Computed values

At the GGA-PBEsol level, TiPd2Cu (I4/mmm) shows an average volume per atom of 13.8 Å³/atom.

At the PET-MAD-S 1.6 (machine-learned potential) level, Ag1 F6 K2 Rh1 (Fm-3m) shows an average volume per atom of 16.0 Å³/atom.

At the GGA-PBEsol level, Hf1 N2 Zn1 (R-3m) shows an average volume per atom of 13.6 Å³/atom.

At the PET-OMat-S (machine-learned potential) level, Cd1 Hg4 Se5 (Imm2) shows an average volume per atom of 30.6 Å³/atom.

According to GGA-PBEsol, Au1 In1 Sc2 (P4/mmm) (at 2 GPa) has an average volume per atom of 19.9 Å³/atom.

According to MACE-MPA-0 (machine-learned potential), C1 N2 V3 (Amm2) has an average volume per atom of 9.6 Å³/atom.

According to GGA-PBEsol, zinc-blende InSb (F-43m) has an average volume per atom of 34.3 Å³/atom. When it is measured, the volume is 34.12 Å³/atom (diffraction).

According to r2SCAN+SOC, Cu3 Rh2 (R-3m) (+0.5% biaxial strain in the (0001) plane) has an average volume per atom of 12.6 Å³/atom.

According to GGA-PBEsol, Mg3 O4 Zn1 (Cmmm) (+1% biaxial strain in the (001) plane) has an average volume per atom of 9.6 Å³/atom.

At the GFN1-xTB (tight binding) level, Al3 Bi1 In3 P5 (P3m1) shows an average volume per atom of 25.7 Å³/atom.

At the r²SCAN level, Cu2 Ge1 La1 Si1 (I4mm) shows an average volume per atom of 17.5 Å³/atom.

According to r²SCAN, Au2 Ta1 (I4/mmm) has an average volume per atom of 17.3 Å³/atom.

At the optPBE-vdW level, Al4 Co3 Cu1 (P4/mmm) shows an average volume per atom of 12.1 Å³/atom.

At the rev-vdW-DF2 level, HfPtS4 (P-3m1) shows an average volume per atom of 20.1 Å³/atom.

According to GFN1-xTB (tight binding), Ag2HgI4 (P-42m) has an average volume per atom of 38.4 Å³/atom. In the lab, it shows a volume of 36.41 Å³/atom (diffraction).

At the r²SCAN level, Ge4Sn2SeTe5 (P3m1) shows an average volume per atom of 28.9 Å³/atom.

According to PET-OMat-S (machine-learned potential), Cd1 Mg2 O4 Zn1 (R-3m) has an average volume per atom of 10.8 Å³/atom.

According to HSE06+D3, C1 Cu1 N1 O1 (Cmcm) has an average volume per atom of 13.2 Å³/atom.

At the r²SCAN level, Ba3 Ga2 O6 (I4/mmm) shows an average volume per atom of 15.4 Å³/atom.

At the r2SCAN+D3(BJ) level, SrMgC2O6 (R-3) (-1% biaxial strain in the (0001) plane) shows an average volume per atom of 11.2 Å³/atom.

According to r²SCAN, Au4 Sn3 (I4/mmm) has an average volume per atom of 22.3 Å³/atom.

According to HSE03+SOC, LiSr2CuO4 (P4/mmm) has an average volume per atom of 13.1 Å³/atom.

According to GGA-PBEsol, Pb2SnSSe2 (I4mm) has an average volume per atom of 26.8 Å³/atom.

According to r²SCAN, Ag2 S4 Si1 Zn1 (Pmn2<sub>1</sub>) (+2% biaxial strain in the (001) plane) has an average volume per atom of 21.3 Å³/atom.